Calculated properties

V-Ru compound VRu3, thin film exposing the (111) face, roughly 9 Å in thickness, outermost Ru sites occupied by Ni; HSE06; density of states within about 0.2 eV of the Fermi energy 0.639 states/eV per atom
A15 Nb3Ir, chromium incorporated on the niobium sublattice (CrNb), 1 out of 24; PBEsol; substitution energy 0.80 eV
Fe4CoSi, (101) film, about 11 Å thick (on the ordered crystal's own axes); HSE06; net magnetic moment μ 2.11 μB/atom
Ge2Si3C2 (space group No. 160); r²SCAN+rVV10; density of states within about 0.4 eV of the Fermi energy 0.141 states/eV per atom
V-Mo compound V9Mo (space group No. 12), (100)-oriented surface, 12.2 Å thick; r2SCAN; theoretical electronic band gap 0.00 eV
Nb4Mo, (110) film, about 10 Å thick ({310} on the underlying cubic axes), with Ta for the outermost Nb; HSE06; density of states within about 0.2 eV of the Fermi energy 0.755 states/eV per atom
niobium vanadium boride NbVB (space group No. 139), (001)-oriented surface, 6.5 Å thick; MGGAC; WF 3.53 eV
ordered Sr0.5Ca1.5RuGa (space group No. 8); HSE03; theoretical electronic band gap 0.00 eV
Cd2ZnSSe2 (space group No. 36); r2SCAN; lattice constant a 12.57 Å; cell length b 7.200 Å; length of lattice vector c 6.739 Å
Sr3GeO (space group No. 62); r2SCAN; atomic volume 25.8 Å³ per atom [measured: volume = 25.73 Å³/atom (diffraction)]
Sr-Rh-Ga compound SrRhGa6 (space group No. 123), neutral gallium monovacancy (VGa) (9-fold site), calculated in a cell of 32 atoms; r2SCAN; density of states within about 0.4 eV of the Fermi energy 0.355 states/eV per atom
Ca2RhPt3Sn4 (space group P-4m2); rev-vdW-DF2; density of states within about 0.4 eV of the Fermi energy 0.471 states/eV per atom
copper aluminum iron sulfide Cu2AlFeS4 (space group No. 82); WC; net magnetic moment μ 0.53 μB/atom
ordered Ag4Al0.5Ga2.5 (space group No. 6); HSE06; formation energy per atom -0.01 eV/atom
K2HOBr (space group P21/m); r2SCAN; lattice constant a 6.695 Å; cell length b 4.248 Å; length of lattice vector c 8.464 Å; calculated density 2.542 g/cm3; mean NN distance 2.053 Å; cell angle beta (conventional cell) 108.1 deg [measured: a = 6.724, b = 4.272, c = 8.442 Å (single crystal, single-crystal X-ray diffraction, on the paper's own axes)]
ordered Sn0.1875Ge0.0625Si0.75 (space group No. 8), neutral tin on the silicon site (SnSi) (site 11 of 12), calculated in a cell of 32 atoms; HSE06; density of states within about 0.4 eV of the Fermi energy 0.051 states/eV per atom
BaSr2Mg (space group C2/m), Cd substituting for Mg, 1 in 8; HSEsol; density of states within about 0.4 eV of the Fermi energy 0.915 states/eV per atom
BaNiO3 (space group P63mc), Ga substituting for Ni, 1 in 6; HSE06; theoretical widest DOS gap near the Fermi level E_F 3.124 eV; theoretical energy of the lowest unoccupied state relative to the highest occupied state 0.000 eV
titanium aluminum antimonide Ti4AlSb (space group No. 12), (110)-oriented surface, 3.4 Å thick; HSE06; WF 3.03 eV
chromium molybdenum vanadium nitride Cr2MoVN4 (space group No. 187), aluminum incorporated on the chromium sublattice (Al_Cr), 25% Al substitution; r²SCAN+rVV10; density of states within about 0.4 eV of the Fermi energy 0.401 states/eV per atom
α-vanadium pentoxide, zirconium incorporated on the vanadium sublattice (Zr_V), 1 out of 8; PBEsol; total magnetization of the cell 1 μB; maximum atom-resolved spin moment 0.434 μB
CdHg2Zn2Te5 (space group R3m), (010) surface, 8.9 Å film; r2SCAN; γ_surf 0.20 J m-2
uranium iridium silicide UIr2Si2 (space group No. 129), (100)-oriented surface, 4.1 Å thick; HSE06 (remark: not the ground state); density of states within about 0.2 eV of the Fermi energy 0.269 states/eV per atom; spin polarization P close to the Fermi level 1.60 %; maximum atom-resolved spin moment 1.976 μB
silver sulfite (space group No. 14), gallium incorporated on the sulfur sublattice (GaS), 1 out of 8; r2SCAN; theoretical widest DOS gap near the Fermi level E_F 1.438 eV; theoretical energy of the lowest unoccupied state relative to the highest occupied state 0.071 eV [measured: undoped Ag2SO3 (P21/c): optical gap = 3.31 eV (powder, UV-vis diffuse reflectance)]